Computed values

## PtIn6Ge2 in P-62m
r2SCAN results
atomic volume: 22.6 Å^3/atom

## C7H8AgN5O3 in P-1
r2SCAN+rVV10 results
atomic volume: 9.3 Å^3/atom
observed: volume 10.00 Å³/atom (298 K, diffraction)

## SrCr2O7 in P42/nmc
r2SCAN results
atomic volume: 14.9 Å^3/atom
observed: volume 14.85 Å³/atom (diffraction)

## Sc4ZrNi in No. 123
r2SCAN results
atomic volume: 21.7 Å^3/atom

## MnNiRh4Ga2 in P4/mmm
r2SCAN results
atomic volume: 13.3 Å^3/atom

## Ti6InSn in Amm2
r2SCAN results
atomic volume: 18.1 Å^3/atom

## RuOF in No. 84
r2SCAN results
atomic volume: 11.5 Å^3/atom

## CaTi2S4 in No. 2
r2SCAN results
atomic volume: 20.3 Å^3/atom

## Cs2SrCu2H6 in R-3m
r2SCAN results
atomic volume: 19.2 Å^3/atom

## K3GdGe3O8(OH)2 in Pnma
r2SCAN results
atomic volume: 15.0 Å^3/atom

## C11H6O4 in P-1
r2SCAN+rVV10 results
atomic volume: 9.5 Å^3/atom
observed: volume 10.30 Å³/atom (293 K, diffraction)

## Ba12Ag5In in Immm
r2SCAN results
atomic volume: 43.8 Å^3/atom